Calculated properties

formula; symmetry; system; measured; method; remark; result
Ta2Se3 (tantalum selenide); P21/m; (10-1) face; -; DFT-r2SCAN; -; surface energy σ 0.12 J/m²
Ir2SiS3; Pc; -; -; DFT-HSE06; -; theoretical band-gap energy 0.26 eV
Mn4Nb2O9; P-3c1; -; -; r2SCAN+U; -; "theoretical minimum vertical gap between the valence and conduction bands 2.57 eV; theoretical fundamental gap including spin–orbit effects 2.56 eV"
NbMoN3 (niobium molybdenum nitride); Cmcm; -; -; DFT-r2SCAN; the magnetic order is undecided; "highest magnetic moment on any atom 0.12 Bohr magnetons; magnetic polarization J 0.04 T; Fermi-level spin polarization magnitude 11 %; E(lowest non-FM order) − E(FM) 2 meV per magnetic atom"
Cu2SiSe3; Imm2; H_i center; -; the study of a defect (r2SCAN, against HSE06's band edges); -; energy of formation of the defect with the Fermi energy at the gap centre, in the growth limit that favours it 1.59 eV
KZr3C2S2; R-3m; -; -; DFT-r2SCAN; -; theoretical band-gap energy 0.00 eV
Na23Ag(CN2)12; Cm; -; -; DFT-r2SCAN; -; formation enthalpy -0.54 eV atom⁻¹
RbAg2Se2 (rubidium silver selenide); Cm; -; -; DFT-r2SCAN; -; mean atomic volume 28.4 Å³ per atom
intermetallic Ca3Zr2Bi3; P63/mcm; -; -; DFT-HSE06; -; theoretical band-gap energy 0.00 eV
BaLaZr3Ru2SnS(001) surface; P4/nmm; -; -; DFT-r2SCAN; -; surface energy σ 0.36 J/m²
BeGa2Te4; I-4; (103) surface; -; r2SCAN+rVV10; -; surface energy σ 0.56 J/m²
Li5Ba6Cu5CdGe4Si2S24; P1; -; -; DFT-HSE06; -; theoretical band-gap energy 2.79 eV
Ca7ZnMn8Te8O48; P312; -; -; r2SCAN+U; -; formation enthalpy -1.98 eV atom⁻¹
Pb8Bi9Te9 (lead bismuth telluride); Imm2; -; -; r2SCAN+rVV10; -; bulk modulus B 39 GPa
Ti7C5As4; R-3m; -; -; DFT-r2SCAN; -; formation enthalpy -0.82 eV atom⁻¹
Cs2Ga2Te5 (cesium gallium telluride); C2/c; -; -; r2SCAN+rVV10; -; "rigidity modulus 7 GPa; Young's modulus (Y) 18 GPa"
Pb2HfO6; Pbcn; -; -; DFT-r2SCAN; -; electronic contribution to the dielectric constant from r2SCAN 5.77
Ga3AlSb4 (gallium aluminum antimonide); P-43m; -; -; HSE06 with spin-orbit coupling; -; theoretical band-gap energy 0.82 eV
Zr16N17; R-3m; (0001) surface; -; DFT-r2SCAN; on (0001), O nearest to Zr, H to N; "H2O dissociation barrier relative to the adsorbed molecule at the r2SCAN level 0.43 eV; r2SCAN H2O(g) dissociative chemisorption barrier 0.04 eV; TS energy for H2O bond scission calculated with the r2SCAN meta-GGA 0.04 eV"
BiBAsO3(BO3); P213; (100) surface; -; DFT-r2SCAN; -; surface energy σ 0.47 J/m²
Ba2LuSi2O2S4F3; P4/mmm; gap: HSE06, wavelength: 589, thickness: 500; -; r2SCAN with independent particles and HSE06's gap, at 589 nm; -; "index of refraction at λ = 589 nm (if hν is below the direct bandgap) 1.86; refractive-index anisotropy Δn at 589 nm (when below the direct energy gap) 0.019"
Cu7Ta2Nb3VO18; C2/m; -; -; DFT-r2SCAN; -; formation enthalpy -2.06 eV atom⁻¹
AgCu2PSe4; I-42m; -; -; DFT-r2SCAN; -; mean atomic volume 21.8 Å³ per atom
GaAlO3 (gallium aluminum oxide); R-3; (0001) face, slab: large; -; the study of adsorption in HSE06 (starting from r2SCAN's structures); -; OH adsorption energy (HSE06) 1.75 eV
VS2 (vanadium sulfide); R-3m; -; -; r2SCAN+rVV10; -; theoretical minimum vertical gap between the valence and conduction bands 0.36 eV
intermetallic SrCoAl(001) surface; P4/nmm; -; -; DFT-r2SCAN; -; surface energy σ 0.30 J/m²
LiBaH3; Pm-3m; -; -; DFT-r2SCAN; -; theoretical band-gap energy 2.89 eV
Li2MgCl4; Fd-3m; -; -; DFT-r2SCAN; -; "rigidity modulus 15 GPa; Young's modulus (Y) 38 GPa"
intermetallic FePt; I41/amd; -; FePt (P4/mmm): saturation moment per atom 1.7 μB (magnetization); DFT-r2SCAN; -; magnetization M 1.80 μ_B/atom
BaCd4Al12TeSe8S12; Fmm2; -; -; DFT-r2SCAN; -; mean atomic volume 25.2 Å³ per atom
Fe2O3; Pna21; -; Fe2O3 (epsilon, orthorhombic, Pna21): bulk modulus 173 GPa (nanostructure, synchrotron powder XRD in diamond anvil cell); r2SCAN+U; -; bulk modulus B 185 GPa
BaIn2SiSe6; I422; -; -; HSE06+D3; -; mean atomic volume 29.2 Å³ per atom